Task: estimate the G0W0 with spin-orbit coupling result for SnGa2ZnAs4 (space group I-42m).
Answer: calculated band gap 0.95 eV

Task: estimate the hybrid DFT (HSE06) result for Ba3Sr3Lu2Ir2O12 (space group R32).
Answer: calculated band gap 3.55 eV

Task: estimate the hybrid DFT (HSE06) result for VSbO5 (space group P2/c).
Answer: calculated band gap 2.81 eV

Task: estimate the HSE06 with spin-orbit coupling result for Cu2RbI3 (space group Cmcm).
Answer: calculated band gap 3.30 eV

Q: What does DFT (PBEsol) give for In2MgTe4 (space group P-42m)?
A: The calculated band gap is 0.81 eV.

Task: estimate the DFT (r2SCAN) result for eta-Ti3N2 (space group R-3m).
Answer: calculated band gap 0.00 eV

Q: What does DFT (r2SCAN) give for Ga5PdPa (space group P4/mmm)?
A: The calculated band gap is 0.00 eV.

When InAs0.50Sb0.50 (alloy, zinc blende, F-43m) is measured, the band gap is 0.11 eV (film, 5 K, magneto-infrared transmission).
Q: What does r2SCAN+rVV10 give for In2SbAs (space group P2_12_12_1)?
A: The calculated band gap is 0.23 eV.

Task: estimate the hybrid DFT (HSE06) result for BiLa3O6 (space group R-3).
Answer: calculated band gap 3.87 eV

Task: estimate the r2SCAN+rVV10 result for TiCaK2O4 (space group Pbcm).
Answer: calculated band gap 3.75 eV

Q: What does DD-RSH-CAM with spin-orbit coupling give for MgAg2SiSe4 (space group I-4)?
A: The calculated band gap is 2.76 eV.

Task: estimate the hybrid DFT (HSE06) result for Mg19Ba5Ge12 (space group P-62m).
Answer: calculated band gap 0.00 eV

Q: What does hybrid DFT (HSE06) give for Ba12SrO20 (space group R-3)?
A: The calculated band gap is 5.03 eV.

Task: estimate the r2SCAN+rVV10 result for HfRbON (space group Pbca).
Answer: calculated band gap 2.39 eV

Q: What does hybrid DFT (HSE06) give for BeRb2SiTe2Se2 (space group C2/c)?
A: The calculated band gap is 2.67 eV.

Task: estimate the hybrid DFT (HSE06) result for Ga17AuLa6Ca6O6S36 (space group P1).
Answer: calculated band gap 1.26 eV

Q: What does hybrid DFT (HSE06) give for InAlSe3 (space group Cc)?
A: The calculated band gap is 2.18 eV.

Q: What does r2SCAN+rVV10 give for Cs3IrSn12 (space group Fm-3)?
A: The calculated band gap is 0.46 eV.

Q: What does DFT (r2SCAN) give for Ga7NiLa (space group Cmcm)?
A: The calculated band gap is 0.00 eV.

Task: estimate the r2SCAN0 result for MgBaH3Cl (space group Pnma).
Answer: calculated band gap 5.08 eV

Q: What does GW (G₀W₀@r2SCAN) give for tetragonal BaO2 (space group I4/mmm) (start: r²SCAN)?
A: The calculated band gap is 4.72 eV.

Q: What does hybrid DFT (HSE06) give for MgSr2Se3 (space group Cmc2_1)?
A: The calculated band gap is 3.12 eV.

Q: What does hybrid DFT (HSE06) give for PtMgLa2O6 (space group P2_1/c)?
A: The calculated band gap is 3.95 eV.

Q: What does r2SCAN+rVV10 give for CsAgPt3Se4 (space group P6/mmm)?
A: The calculated band gap is 0.89 eV.

Task: estimate the r2SCAN+rVV10 result for SnSe5 (space group C2/m).
Answer: calculated band gap 0.49 eV

Q: What does hybrid DFT (HSE06) give for Cu2HfP2 (space group P-3m1)?
A: The calculated band gap is 0.00 eV.

Q: What does hybrid DFT (HSE06) give for CsYAc2Sb2Te2 (space group R-3m)?
A: The calculated band gap is 0.70 eV.

Q: What does r2SCAN+U give for NiMg3O4 (space group P4/m)?
A: The calculated band gap is 2.57 eV.

Task: estimate the hybrid DFT (HSE06) result for KBa23Bi15O60(SO4) (space group R3m).
Answer: calculated band gap 2.98 eV

Q: What does DFT (r2SCAN) give for LaKF4 (space group I4_1/amd)?
A: The calculated band gap is 7.25 eV.

Q: What does DFT (r2SCAN) give for Th3La5Ge6 (space group P1)?
A: The calculated band gap is 0.00 eV.

Q: What does G0W0 with spin-orbit coupling give for Sb8Se9S3 (space group P-1)?
A: The calculated band gap is 1.47 eV.